First-principles data

At the r2SCAN level, Cu₂Mg in P6/mmm, No. 191 (with the lattice vectors of LaCu₂) shows a c13 of 4.00 GPa, a c33 of 4.17 GPa, a c44 of 7.21 GPa, a polarization-averaged intraband plasma energy of 7.408 eV, a bare in-plane plasma frequency ωp,ab of 7.946 eV and a Drude plasma energy ħω_p along the c axis of 6.194 eV. At the PBEsol level, ordered Ga₀.₅Al₀.₅P in P3m1, No. 156 shows a c13 of 41.72 GPa, a c33 of 181.7 GPa, a c44 of 38.71 GPa, an isotropic Poisson ratio (VRH) of 0.266, a Vickers hardness HV from an empirical formula of 7.236 GPa and a polycrystalline P-wave velocity of 6.797 km s⁻¹. According to PBEsol, stishovite (SiO2) in P42/mnm has a c13 of 186.6 GPa, a c33 of 715.5 GPa, a c44 of 239.4 GPa, an isotropic Poisson ratio (VRH) of 0.211, a polycrystalline P-wave velocity of 11.63 km s⁻¹ and a polycrystalline shear wave velocity of 7.044 km s⁻¹. In the lab, it shows a C13 of 203 GPa (stishovite (rutile structure), 298 K), a C33 of 776 GPa (stishovite (rutile structure), 298 K), a C44 of 258 GPa (stishovite, Brillouin scattering), a Poisson's ratio of 0.217 (stishovite), a longitudinal speed of sound of 11.92 km/s (stishovite, 300 K) and a transverse speed of sound of 7.12 km/s (stishovite, polycrystal, 298 K, ultrasonic interferometry). According to r2SCAN, AgGa₂Ti in I4̄m2, No. 119 has a c13 of 76.75 GPa, a c33 of 150.3 GPa, a c44 of 38.84 GPa, a polarization-averaged intraband plasma energy of 4.990 eV, a bare in-plane plasma frequency ωp,ab of 4.494 eV and a Drude plasma energy ħω_p along the c axis of 5.857 eV. According to PBEsol, wurtzite zinc oxide in P6₃mc, No. 186 (under biaxial strain of -1.5% in the (0001) plane) has a c13 of 121.4 GPa, a c33 of 246.9 GPa, a c44 of 32.42 GPa, a strain energy of 4.299 meV per atom, an average in-plane stress (tensile positive) of -3.213 GPa and an isotropic Poisson ratio (VRH) of 0.387. When unstrained ZnO (P63mc) is measured, the C13 is 104.6 GPa (bulk) and the C33 is 210.9 GPa (single crystal, 300 K). When unstrained ZnO (hexagonal, P63mc) is measured, the Poisson's ratio is 0.358 (293 K, polycrystal average from single-crystal data). When unstrained ZnO (zincite, P63mc) is measured, the C44 is 44.1 GPa (single crystal, 298 K). According to r2SCAN, AlC₂Zr in R3̄m, No. 166 has a c13 of 123.7 GPa, a c33 of 323.1 GPa, a c44 of 47.77 GPa, a polarization-averaged intraband plasma energy of 5.652 eV, a bare in-plane plasma frequency ωp,ab of 5.850 eV and a Drude plasma energy ħω_p along the c axis of 5.235 eV. According to PBEsol, ordered CdS₀.₅Se₀.₅ in P4̄m2, No. 115 has a c13 of 50.37 GPa, a c33 of 68.50 GPa, a c44 of 23.50 GPa, an isotropic Poisson ratio (VRH) of 0.369, a polycrystalline P-wave velocity of 3.854 km s⁻¹ and a polycrystalline shear wave velocity of 1.756 km s⁻¹. According to PBEsol, BInN₂ in P4̄m2, No. 115 has a c13 of 155.2 GPa, a c33 of 429.6 GPa, a c44 of 119.3 GPa, an isotropic Poisson ratio (VRH) of 0.278, a polycrystalline P-wave velocity of 7.595 km s⁻¹ and a polycrystalline shear wave velocity of 4.210 km s⁻¹. At the PBEsol level, C₂VW in P3̄m1, No. 164 shows a c13 of 258.5 GPa, a c33 of 695.6 GPa, a c44 of 268.4 GPa, a polarization-averaged intraband plasma energy of 5.029 eV, a bare in-plane plasma frequency ωp,ab of 5.047 eV and a Drude plasma energy ħω_p along the c axis of 4.991 eV. According to PBEsol, kotulskite (palladium monotelluride) in P6₃/mmc, No. 194 has a c13 of 86.07 GPa, a c33 of 174.1 GPa, a c44 of 21.27 GPa, an isotropic Poisson ratio (VRH) of 0.405, a polycrystalline P-wave velocity of 4.010 km s⁻¹ and a polycrystalline shear wave velocity of 1.603 km s⁻¹. At the PBEsol level, hcp thallium (2 GPa) shows a c13 of 39.67 GPa, a c33 of 76.80 GPa, a c44 of 11.33 GPa, an isotropic Poisson ratio (VRH) of 0.425, a polycrystalline P-wave velocity of 2.142 km s⁻¹ and a polycrystalline shear wave velocity of 0.771 km s⁻¹. As measured, Tl (P63/mmc) at ambient pressure has a Poisson's ratio of 0.45 (polycrystal, 295 K) and a transverse speed of sound of 480 m/s. As measured, Tl (hcp, P63/mmc) at ambient pressure has a longitudinal speed of sound of 1630 m/s. As measured, Tl (hexagonal, P63/mmc) at ambient pressure has a C44 of 7.3 GPa (single crystal, 298 K, adiabatic). As measured, Tl (α-Tl, hcp, P63/mmc) at ambient pressure has a C13 of 29.9 GPa and a C33 of 54.9 GPa. At the PBEsol level, niobium arsenide in P6̄m2, No. 187 shows a c13 of 144.2 GPa, a c33 of 356.5 GPa, a c44 of 183.3 GPa, an isotropic Poisson ratio (VRH) of 0.245, a polycrystalline P-wave velocity of 6.249 km s⁻¹ and a polycrystalline shear wave velocity of 3.630 km s⁻¹. According to PBEsol, zinc silicon nitride in P3m1, No. 156 has a c13 of 90.84 GPa, a c33 of 401.6 GPa, a c44 of 73.00 GPa, an isotropic Poisson ratio (VRH) of 0.281, a polycrystalline P-wave velocity of 8.006 km s⁻¹ and a polycrystalline shear wave velocity of 4.421 km s⁻¹. At the PBEsol level, NbGa3 in I4/mmm shows a c13 of 58.12 GPa, a c33 of 275.5 GPa, a c44 of 87.95 GPa, an isotropic Poisson ratio (VRH) of 0.215, a polycrystalline P-wave velocity of 5.747 km s⁻¹ and a polycrystalline shear wave velocity of 3.463 km s⁻¹. At the PBEsol level, NiAs-type rhodium monotelluride shows a c13 of 107.0 GPa, a c33 of 238.8 GPa, a c44 of 37.53 GPa, an isotropic Poisson ratio (VRH) of 0.373, a polycrystalline P-wave velocity of 4.512 km s⁻¹ and a polycrystalline shear wave velocity of 2.031 km s⁻¹. At the PBEsol level, hcp rhenium shows a c13 of 234.9 GPa, a c33 of 712.2 GPa, a c44 of 174.7 GPa, an isotropic Poisson ratio (VRH) of 0.292, a polycrystalline P-wave velocity of 5.516 km s⁻¹ and a polycrystalline shear wave velocity of 2.988 km s⁻¹. Experimentally, it has a C13 of 195.9 GPa (hexagonal, single crystal, 293 K, ultrasonic), a C33 of 683 GPa (hexagonal, single crystal, 298 K), a C44 of 168.5 GPa (hexagonal, single crystal, 293 K, ultrasonic), a Poisson's ratio of 0.286 (hcp (A3)), a longitudinal speed of sound of 5.36 km/s (298 K) and a transverse speed of sound of 2.89 km/s (ultrasonic). According to PBEsol, InBPSb in R3m has a c13 of 36.58 GPa, a c33 of 184.7 GPa, a c44 of 37.16 GPa, an isotropic Poisson ratio (VRH) of 0.249, a Vickers hardness HV from an empirical formula of 7.020 GPa and a polycrystalline P-wave velocity of 5.082 km s⁻¹. At the r2SCAN level, AsCTi₂ in R3̄m, No. 166 shows a c13 of 126.9 GPa, a c33 of 282.7 GPa, a c44 of 119.9 GPa, a polarization-averaged intraband plasma energy of 4.160 eV, a bare in-plane plasma frequency ωp,ab of 4.956 eV and a Drude plasma energy ħω_p along the c axis of 1.669 eV. According to PBEsol, ordered Mg₀.₅Zn₀.₅Se in P3m1, No. 156 (under biaxial strain of -1% in the (0001) plane) has a c13 of 39.02 GPa, a c33 of 102.7 GPa, a c44 of 14.40 GPa, a strain energy of 1.817 meV per atom, an isotropic Poisson ratio (VRH) of 0.353 and a polycrystalline P-wave velocity of 4.399 km s⁻¹. At the r2SCAN level, Ir2CuAl in P3m1 shows a c13 of 131.5 GPa, a c33 of 439.1 GPa, a c44 of 90.80 GPa, a polarization-averaged intraband plasma energy of 4.892 eV, a bare in-plane plasma frequency ωp,ab of 5.384 eV and a Drude plasma energy ħω_p along the c axis of 3.716 eV. According to PBEsol, O3-NaTiO2 in R-3m has a c13 of 60.38 GPa, a c33 of 240.4 GPa, a c44 of 71.60 GPa, an isotropic Poisson ratio (VRH) of 0.232, a polycrystalline P-wave velocity of 7.823 km s⁻¹ and a polycrystalline shear wave velocity of 4.624 km s⁻¹. At the PBEsol level, MoRu in P6̄m2, No. 187 shows a c13 of 178.2 GPa, a c33 of 577.4 GPa, a c44 of 123.9 GPa, an isotropic Poisson ratio (VRH) of 0.313, a polycrystalline P-wave velocity of 6.467 km s⁻¹ and a polycrystalline shear wave velocity of 3.376 km s⁻¹. According to PBEsol, CHfNTi in P3m1, No. 156 has a c13 of 117.8 GPa, a c33 of 554.0 GPa, a c44 of 116.4 GPa, a polarization-averaged intraband plasma energy of 4.353 eV, a bare in-plane plasma frequency ωp,ab of 3.619 eV and a Drude plasma energy ħω_p along the c axis of 5.537 eV. According to PBEsol, ZrNbCN in P3m1 has a c13 of 148.0 GPa, a c33 of 572.4 GPa, a c44 of 126.4 GPa, a polarization-averaged intraband plasma energy of 3.660 eV, a bare in-plane plasma frequency ωp,ab of 3.045 eV and a Drude plasma energy ħω_p along the c axis of 4.652 eV.